Calculated properties

AuCu3Sn4 (C2/m)
functional: DFT-PBEsol
atomic volume: 19.3 Å^3/atom

MgSiO3 (No. 12)
functional: MACE-MPA-0 (machine-learned potential)
atomic volume: 10.4 Å^3/atom
lab value: MgSiO3 (Pbca): volume 10.39 Å³/atom (diffraction)

Sn3Ge3Se3TeS2 (No. 38)
functional: DFT-PBEsol
atomic volume: 24.1 Å^3/atom

YIn3O6 (Pm)
functional: SevenNet-0 (machine-learned potential)
atomic volume: 13.0 Å^3/atom

AlN (No. 225)
functional: PET-OMat-S (machine-learned potential)
atomic volume: 8.4 Å^3/atom
lab value: AlN (P63mc): volume 10.43 Å³/atom (diffraction)

TlZn (No. 38)
functional: DFT-PBEsol
atomic volume: 22.5 Å^3/atom

Si3Ge3N8 (No. 5)
functional: DFT-PBEsol
atomic volume: 10.4 Å^3/atom

WHfMo2S5Se3 (No. 6)
functional: PBE+D3(BJ)
atomic volume: 19.1 Å^3/atom

Mo3WO12 (No. 1)
functional: DFT-PBEsol
atomic volume: 13.4 Å^3/atom

Pb2SSe (No. 166)
functional: CHGNet 0.3.0 (machine-learned potential)
atomic volume: 28.6 Å^3/atom

ilmenite CdTiO3 (No. 148)
functional: DFT-PBEsol
atomic volume: 11.7 Å^3/atom
lab value: volume 11.85 Å³/atom (diffraction)

Zr3NbC4 (R-3m)
functional: SevenNet-0 (machine-learned potential)
atomic volume: 12.7 Å^3/atom

PtRuPd2Ni2Si3 (Amm2)
functional: DFT-PBEsol
atomic volume: 12.9 Å^3/atom

Ta3HfTi4Si8 (No. 25)
functional: PET-OMat-S (machine-learned potential)
atomic volume: 15.7 Å^3/atom

Cs3KNa4Se4 (No. 215)
functional: DFT-r2SCAN
atomic volume: 38.4 Å^3/atom

ZnSe
functional: DFT-PBEsol
atomic volume: 22.4 Å^3/atom
lab value: volume 22.76 Å³/atom (diffraction)

Ga2TeSe (No. 160)
functional: PET-MAD-S 1.6+D3(BJ) (machine-learned potential)
atomic volume: 27.2 Å^3/atom

HfMoN2 (No. 187)
functional: PET-OMAD-S (machine-learned potential)
atomic volume: 10.5 Å^3/atom

Y4P3N (No. 221)
functional: PET-OMat-S (machine-learned potential)
atomic volume: 21.0 Å^3/atom

LiTaO3 (No. 12)
functional: DFT-PBEsol
atomic volume: 11.9 Å^3/atom
lab value: LiTaO3 (R3c): volume 10.56 Å³/atom (diffraction)

Cd5Se3Te2 (No. 44)
functional: DFT-PBE
atomic volume: 31.9 Å^3/atom

Ga2LuAlO6 (No. 146)
functional: DFT-PBE
atomic volume: 10.8 Å^3/atom

TiS (No. 187)
functional: DFT (LDA)
atomic volume: 14.1 Å^3/atom
lab value: TiS (R-3m): volume 14.86 Å³/atom (diffraction)

Sn4GeCSi10 (Pm)
functional: GFN1-xTB (tight binding)
atomic volume: 21.8 Å^3/atom